Within HSE06, CuHg2InS4 (Cm, No. 8) (-3.6% biaxial strain in the (100) plane) is found to have a computed bandgap energy of 0.60 eV.

ScFeC2 (Amm2, No. 38) was studied in HSE06 (remark: doubtful), where its cell volume per atom equals 10.6 Å³/atom.

Within GW (G0W0@PBE), Mg2CdZnO4 (Pm, No. 6) is found to have a computed bandgap energy of 2.85 eV.

Within PBEsol, Mg2HgZnTe4 (R3m, No. 160) is found to have a computed bandgap energy of 0.63 eV.

ordered Zr0.5Ti0.5Se2 (P2/m, No. 10) (-3% uniaxial strain along [010], other dimensions held) was studied in r2SCAN+D3(BJ), where its DOS within ~0.2 eV of EF equals 0.127 states/eV per atom, its strain energy per atom equals 8.283 meV/atom and its uniaxial normal stress (compression negative) equals -3.768 GPa.

Within EAM (force field), Ni7Pd2 (P-31m, No. 162) (remark: without LO-TO splitting) is found to have a highest Γ-point phonon frequency of 269 cm^-1.

CoCu2 (P-3m1, No. 164) (+1.5% biaxial strain in the (0001) plane) was studied in PBEsol, where its strain component in the direction normal to (0001) equals -0.974 %.

Within PBEsol, VGaF3 (Pm-3m, No. 221) is found to have a cell volume per atom of 13.5 Å³/atom.

Within r²SCAN, HgCu8 (I4/mmm, No. 139) is found to have a computed bandgap energy of 0.00 eV.

HfZr2S6 (P-3m1) was studied in r²SCAN (remark: doubtful: the gap is so narrow that the bands may be inverted), where its hole effective mass (harmonic mean over directions) equals 0.246 m_e.

Mg3S2Se (Imm2, No. 44) was studied in HSE06, where its computed bandgap energy equals 3.93 eV.

Within MACE-MPA-0 (machine-learned potential), Mg2MoInO6 (R3, No. 146) (+1% biaxial strain in the (0001) plane) is found to have a strain energy per atom of 1.996 meV/atom and an avg. in-plane stress (+ = tension) of 2.733 GPa.

HfV3SiC2 (Cmcm) was studied in HSE06, where its DOS within ~0.4 eV of EF equals 0.385 states/eV per atom.

Within PET-OMat-S (machine-learned potential), Sc2HfAs3 (I4/mmm, No. 139) is found to have a cell volume per atom of 20.3 Å³/atom.

Within PBEsol, V10MnCuSi4 (I-42m, No. 121) (at 10 GPa) is found to have a DOS within ~0.4 eV of EF of 0.719 states/eV per atom.

Within PBEsol, ordered MnSe0.5Te0.5 (Cm, No. 8) is found to have a B0 of 40 GPa.

Within r²SCAN, ordered Zr0.8Ti0.2Mg (P4/mmm, No. 123) (+2% biaxial strain in the (001) plane) is found to have a cell volume per atom of 21.4 Å³/atom.

Within MACE-MPA-0 (machine-learned potential), nickel nitride (P6322, No. 182) is found to have a B0 of 200 GPa.

Within r²SCAN, Sc4In3N7 (I4/mmm, No. 139) is found to have a hole effective mass (harmonic mean over directions) of 0.504 m_e and a median energy of optical transitions of 5.516 eV.

ψ-Au3In2 was studied in r²SCAN, where its formation energy equals -0.22 eV per atom.

Within r²SCAN, Rb2K2AuBr2Cl (P2/m, No. 10) is found to have a computed Eg^dir of 3.552 eV.

Pb4Zr3O10 (I4/mmm) was studied in mBJ, where its CBM effective mass equals 0.49 m_e.

Re7Fe (Fm-3m, No. 225) was studied in LDA (VWN), where its magnetization M equals 0.03 μB per atom.

Within PET-OMAD-S (machine-learned potential), IrPt2Si4 (C2/m, No. 12) is found to have a cell volume per atom of 15.2 Å³/atom.

SnGe2Si3N8 (Pm, No. 6) was studied in SCAN, where its computed bandgap energy equals 2.90 eV.

GaSe2 (P1) (+0.8% uniaxial strain along [100]) was studied in LDA, where its computed bandgap energy equals 0.44 eV.

Within r²SCAN, Ca3PtCu (P21/m) is found to have an average Pt-site bond length (8 nearest neighbors) of 3.053 Å.

Cr4HfSe8 (P-3m1) was studied in r²SCAN, where its DOS within ~0.4 eV of EF equals 0.283 states/eV per atom, its near-EF spin polarization equals 57.86 % and its highest spin moment of any atom equals 3.044 μ_B.

C10O10Mn2 (C2/c, No. 15) was studied in rVV10, where its cell volume per atom equals 14.9 Å³/atom. Measurements on it find a volume of 15.26 Å³/atom (diffraction).

V4ZnAlC2 (P-6m2) (+3% uniaxial strain along [1-100], other dimensions held) was studied in PBEsol, where its DOS within ~0.2 eV of EF equals 0.558 states/eV per atom, its strain energy per atom equals 11.01 meV/atom and its uniaxial normal stress (compression negative) equals 9.859 GPa.

Within PBEsol, stannite-type Cu2MnGeSe4 (remark: without LO-TO splitting) is found to have a highest Γ-point phonon frequency of 248 cm^-1.

FePd5 (Cmmm) was studied in EAM (force field), where its GH equals 55.19 GPa, its VRH Young's modulus equals 151.5 GPa, its Hill-averaged Poisson ratio equals 0.372, its longitudinal wave speed cL in a polycrystal equals 4.874 km/s, its transverse elastic wave velocity in the polycrystal equals 2.198 km/s and its θD^el equals 304.4 K.